## PtAu3 in C2/m, ε_biax = -2.4% in the (001) plane
optB88-vdW results
density of states within about 0.2 eV of the Fermi energy: 0.385 states/eV per atom
average electron speed at the Fermi level: 8.041 10⁵ m/s

## NbTiZnIn in P4mm
r2SCAN meta-GGA results
c-axis resistivity scaling figure of merit (ρ_0λ): 59.60 10⁻¹⁶ Ω m²

## CaAl2Si2-type BaMg2As2
PET-OMAD-S (machine-learned potential) results
enthalpy of formation: -0.9 eV/atom

## MoTa2VC3 in R3m
DFT (PBEsol) results
volume per atom: 11 Å³ per atom

## CsLiSe in P4_2/mmc
WC results
theoretical band-gap energy: 0.9 eV

## K2ThI2Br4 in C2/m
HSE06+D3(BJ) results
remark: doubtful
direction-averaged hole mass m_h (harmonic mean): 0.733 m_0

## trigonal BaSi2 in P-3m1, -2.25% biaxial strain in the (11-20) plane
DFT (PBEsol) results
volume per atom: 24 Å³ per atom
experiment: unstrained BaSi2 (P-3m1): volume = 25.20 Å³/atom (diffraction)

## TiNbPd4 in Pmmm
r2SCAN meta-GGA results
volume per atom: 15 Å³ per atom

## TiAu5 in Cmmm, under 5 GPa pressure
r2SCAN meta-GGA results
volume per atom: 17 Å³ per atom

## Ca2Rh3As in R-3m, ε_biax = +0.5% in the (0001) plane
DFT (PBEsol) results
softest optical mode frequency at q = 0 (negative if unstable): 96.27 1/cm

## Mg2GeZnO4 in Pmm2, at the lattice parameters of Mg2SnZnO4
rVV10 results
avg. NN distance r_NN: 2.073 Å
Ge-site bond length averaged over the 4 nearest neighbours: 2.189 Å

## In3AlAs2P2 in P3m1
PET-OMat-S (machine-learned potential) results
remark: without LO-TO splitting
top zone-centre optical mode: 344 1/cm